Hf5NiSb3 (space group P63/mcm), neutral Ni vacancy, 36-atom cell by hybrid DFT (HSE06) → DOS near EF (about ±0.4 eV) 0.509 states/eV per atom
L12 MnNi3 (space group Pm-3m) by optPBE-vdW (remark: doubtful: the average over energy may be far from the value at the Fermi level itself, and can even change the other way) → DOS near EF (about ±0.4 eV) 1.172 states/eV per atom, spin polarization around the Fermi energy 8.77 %
ordered SrZr0.5Ti0.5O3 (space group C2/m), neutral V(Sr) center, 30-atom host supercell, chemical potentials taken from the elemental phases by SevenNet-l3i5+D3(BJ) (machine-learned potential) → energy of formation 8.8 eV
H2P2ZrO6 (space group P-3) by PET-OMat-S+D3(BJ) (machine-learned potential) → cell volume per atom 12 Å^3/atom [observed: H2P2ZrO6 (P-3m1): volume = 12.89 Å³/atom (diffraction)]
Nb2Mn3Si (space group P63/mmc) by hybrid DFT (HSE06) → calculated band-gap energy 0.0 eV
Pb2SnS2Te (space group P-3m1), (10-10) slab, film thickness 11.1 Å by hybrid DFT (HSE06) → mean nearest-neighbor separation 2.775 Å, z_max − z_min of the slab's atomic positions 9.387 Å, smallest interatomic separation 2.666 Å
Pb2CdSSe2 (space group I4mm), neutral S vacancy, 30-atom cell, from the pure elements by PET-OMat-S (machine-learned potential) → energy of formation 1.9 eV
Ti5Ge3 (space group P63/mcm) by TASK → DOS near EF (about ±0.4 eV) 0.604 states/eV per atom
SrMg3La2 (space group P4/mmm), (110) slab, film thickness 5.6 Å by DFT-PBEsol → surface formation energy 0.7 J m-2
ZrSn3S7Se (space group Pm) by HSE06+D3(BJ) → calculated largest spacing between adjacent energy levels near the Fermi level 1.135 eV, calculated energy of the lowest unoccupied state relative to the highest occupied state 1.135 eV
ordered Rb0.5Li0.5Cl (space group P4/nmm), (100) slab, film thickness 7.1 Å by DFT (r2SCAN) → CBM depth below vacuum 1.0 eV
LaVO4 (space group I41/a), (001) slab, film thickness 5.9 Å by hybrid DFT (HSE06) → surface formation energy 0.6 J m-2